When KZnAs (P63/mmc) is calculated with r2SCAN+rVV10, the atomic volume is 25.7 Å³/atom. As measured, it has a volume of 26.43 Å³/atom (diffraction).